Computed values

Crystal; Symmetry; Case; Method; Remark; Result; expt.
iron monoselenide (FeSe); P63mc; -; DFT-PBE; not the ground state; "calculated density 5.083 g/cc; mean nearest-neighbor separation 2.417 angstrom; cell length a 3.901 angstrom; lattice parameter c 6.684 angstrom; minimum Fe–neighbor distance d_min 2.417 angstrom"; FeSe (P4/nmm): density 6.7 g/cm³ (300 K)
Zn2HfGeO6; R3; -; DFT-PBE; -; "calculated density 7.304 g/cc; mean nearest-neighbor separation 1.958 angstrom; cell length a 5.198 angstrom; lattice parameter c 13.93 angstrom; average Hf-site bond length (6 nearest neighbors) 2.094 angstrom"; -
HfMoSe2Te2; P3m1; -; r2SCAN+rVV10; -; "calculated density 7.524 g/cc; mean nearest-neighbor separation 2.669 angstrom; cell length a 3.654 angstrom; lattice parameter c 13.12 angstrom; average Mo-site bond length (6 nearest neighbors) 2.670 angstrom"; -
Cs5RbCl6; P2/m; -; DFT-PBE; -; "calculated density 3.686 g/cc; mean nearest-neighbor separation 3.573 angstrom; cell length a 9.315 angstrom; lattice parameter b 4.164 angstrom; lattice parameter c 11.79 angstrom; β (conventional cell) 108.4 degrees"; -
CuWS4; P-1; -; DFT (r2SCAN); -; "calculated density 5.426 g/cc; mean nearest-neighbor separation 2.234 angstrom; cell length a 5.557 angstrom; lattice parameter b 5.908 angstrom; lattice parameter c 7.314 angstrom; average S-site bond length (first coordination sphere) 2.330 angstrom"; -
germanium monohydride (GeH); P42/mmc; -; DFT-PBE; -; "calculated density 4.994 g/cc; mean nearest-neighbor separation 2.092 angstrom; cell length a 2.811 angstrom; lattice parameter c 6.197 angstrom; average Ge-site bond length (4 nearest neighbors) 2.092 angstrom"; -
Cs2AuCoF6; Fm-3m; -; DFT-PBEsol; -; "calculated density 6.624 g/cc; mean nearest-neighbor separation 2.171 angstrom"; -
Nb3Al5; Pmmm; -; DFT-PBEsol; -; "calculated density 5.356 g/cc; mean nearest-neighbor separation 2.747 angstrom; cell length a 3.839 angstrom; lattice parameter b 4.023 angstrom; lattice parameter c 8.303 angstrom; average Nb-site bond length (12 nearest neighbors) 2.845 angstrom"; -
ZrNb7N8; Pmmm; -; DFT-PBEsol; -; "calculated density 8.325 g/cc; mean nearest-neighbor separation 2.184 angstrom; cell length a 3.112 angstrom; lattice parameter b 6.226 angstrom; lattice parameter c 8.788 angstrom; average Zr-site bond length (6 nearest neighbors) 2.221 angstrom"; -
PbCuTe2; P4/mmm; -; DFT (r2SCAN); -; "calculated density 7.760 g/cc; mean nearest-neighbor separation 2.978 angstrom; cell length a 4.347 angstrom; lattice parameter c 5.956 angstrom; average Te-site bond length (6 nearest neighbors) 3.042 angstrom"; -
KNbO3; Amm2; started as Pm; DFT-PBEsol; -; "calculated density 4.668 g/cc; mean nearest-neighbor separation 2.075 angstrom; cell length a 3.960 angstrom; lattice parameter b 5.678 angstrom; lattice parameter c 5.696 angstrom; minimum Nb–neighbor distance d_min 1.884 angstrom"; density 4.59 g/cm³ (298 K), a = 4.007 Å (perovskite, on the paper's own axes)
ordered In0.5Ga0.5S; P63mc; -; PBE+D3(BJ); -; "calculated density 4.332 g/cc; mean nearest-neighbor separation 2.445 angstrom; cell length a 3.727 angstrom; lattice parameter c 15.84 angstrom; average S-site bond length (3 nearest neighbors) 2.445 angstrom"; -
Laves phase RbBi2; -; -; DFT-PBEsol; -; "calculated density 7.715 g/cc; mean nearest-neighbor separation 3.565 angstrom; cell length a 9.535 angstrom; average Rb-site bond length (16 nearest neighbors) 3.997 angstrom"; a = 9.609 Å (C15)
ordered Sn1.5Si0.5C3; R3m; -; DFT-PBEsol; -; "calculated density 5.728 g/cc; mean nearest-neighbor separation 1.871 angstrom; cell length a 3.063 angstrom; lattice parameter c 48.83 angstrom; average C-site bond length (4 nearest neighbors) 1.912 angstrom"; -
Hf2ZrC3; I4/mmm; -; DFT-PBEsol; -; "calculated density 10.80 g/cc; mean nearest-neighbor separation 2.304 angstrom; cell length a 3.274 angstrom; lattice parameter c 13.89 angstrom; average Zr-site bond length (6 nearest neighbors) 2.319 angstrom"; -
EuCo2Ge2; I4/mmm; -; DFT-PBE; -; "calculated density 8.241 g/cc; mean nearest-neighbor separation 2.505 angstrom; cell length a 4.000 angstrom; lattice parameter c 10.45 angstrom; average Co-site bond length (4 nearest neighbors) 2.343 angstrom"; a = 4.04, c = 10.47 Å (ThCr2Si2-type tetragonal, 300 K, powder x-ray diffraction)
ScYAl2O6; R32; -; DFT-PBEsol; -; "calculated density 4.835 g/cc; mean nearest-neighbor separation 1.931 angstrom; cell length a 5.191 angstrom; lattice parameter c 12.53 angstrom; average Sc-site bond length (3 nearest neighbors) 2.070 angstrom"; -
In2ScAlN4; Pm; -; DFT-PBE; -; "calculated density 5.211 g/cc; mean nearest-neighbor separation 2.024 angstrom; cell length a 5.505 angstrom; lattice parameter b 3.433 angstrom; lattice parameter c 6.029 angstrom; β (conventional cell) 90.25 degrees"; -
GeZr2O6; Immm; -; DFT (LDA); -; "calculated density 6.415 g/cc; mean nearest-neighbor separation 2.098 angstrom; cell length a 3.496 angstrom; lattice parameter b 4.958 angstrom; lattice parameter c 10.48 angstrom; average Ge-site bond length (8 nearest neighbors) 2.086 angstrom"; -
SnZnSSe; P4/mmm; -; DFT (r2SCAN); -; "calculated density 5.660 g/cc; mean nearest-neighbor separation 2.757 angstrom; cell length a 3.899 angstrom; lattice parameter c 5.696 angstrom; average Sn-site bond length (6 nearest neighbors) 2.787 angstrom"; -
V2CN; P-3m1; spins alternating (10-10) planes; DFT-PBEsol; -; "calculated density 6.076 g/cc; mean nearest-neighbor separation 2.066 angstrom"; -
Ba2ZrSnO6; P4/mmm; -; DFT-PBEsol; -; "calculated density 6.726 g/cc; mean nearest-neighbor separation 2.238 angstrom; cell length a 4.166 angstrom; lattice parameter c 8.261 angstrom; average Sn-site bond length (6 nearest neighbors) 2.071 angstrom"; -
CuSnO2; P4mm; -; PBE+D3(BJ); doubtful; "calculated density 5.716 g/cc; lattice parameter c 4.231 angstrom"; -
dhcp Pd; P63/mmc; -; DFT-PBEsol; -; "calculated density 12.13 g/cc; mean nearest-neighbor separation 2.736 angstrom; cell length a 2.736 angstrom; lattice parameter c 8.989 angstrom; average Pd-site bond length (12 nearest neighbors) 2.741 angstrom"; Pd (cubic, Fm-3m): density 12 g/cm³ (293 K)
VF3; R-3c; -; DFT-PBEsol; -; "calculated density 3.567 g/cc; mean nearest-neighbor separation 1.924 angstrom; cell length a 5.096 angstrom; lattice parameter c 13.41 angstrom; average V-site bond length (6 nearest neighbors) 1.924 angstrom"; density 3.36 g/cm³ (293 K, pyknometry), a = 5.17, c = 13.4 Å (VF3 type)
MnTe2; Pa-3; -1.5% biaxial strain in the (110) plane; DFT-PBE; -; "calculated density 7.136 g/cc; mean nearest-neighbor separation 2.704 angstrom; shortest Te–X distance (X in the first shell) 2.701 angstrom; largest Te–ligand distance in the first coordination shell 2.765 angstrom; out-of-plane strain ε⊥ for the (110) orientation 1.128 %"; unstrained MnTe2 (Pa-3): density 6.15 g/cm³ (from lattice constant)
hcp Hf; P63/mmc; -; DFT-PBEsol; -; "calculated density 13.70 g/cc; mean nearest-neighbor separation 3.095 angstrom; cell length a 3.162 angstrom; lattice parameter c 4.998 angstrom; average Hf-site bond length (12 nearest neighbors) 3.128 angstrom"; density 13.31 g/cm³ (α, hexagonal, 293 K), a = 3.19 Å (hexagonal)
TiW2Al; Fm-3m; -; DFT (LDA); -; "calculated density 12.30 g/cc; mean nearest-neighbor separation 2.687 angstrom; cell length a 6.205 angstrom; average W-site bond length (8 nearest neighbors) 2.687 angstrom"; -
palladium monosilicide (PdSi); P213; -; DFT-PBEsol; -; "calculated density 7.976 g/cc; mean nearest-neighbor separation 2.556 angstrom; cell length a 4.820 angstrom; average Pd-site bond length (13 nearest neighbors) 2.768 angstrom"; PdSi (Pnma): density 7.69 g/cm³
YScAlN3; Imm2; -; DFT-PBEsol; -; "calculated density 4.905 g/cc; mean nearest-neighbor separation 2.153 angstrom; cell length a 3.142 angstrom; lattice parameter b 4.630 angstrom; lattice parameter c 9.441 angstrom; average Al-site bond length (6 nearest neighbors) 2.189 angstrom"; -
TaMoSSe3; P3m1; -; rev-vdW-DF2; -; "calculated density 7.339 g/cc; mean nearest-neighbor separation 2.532 angstrom; cell length a 3.342 angstrom; lattice parameter c 12.77 angstrom; average Ta-site bond length (6 nearest neighbors) 2.585 angstrom"; -
TiNi4Al; F-43m; -0.8% biaxial strain in the (001) plane; DFT (r2SCAN); -; "calculated density 7.227 g/cc; mean nearest-neighbor separation 2.444 angstrom; shortest Ni–X distance (X in the first shell) 2.307 angstrom; largest Ni–ligand distance in the first coordination shell 2.335 angstrom; out-of-plane strain ε⊥ for the (001) orientation 0.880 %"; -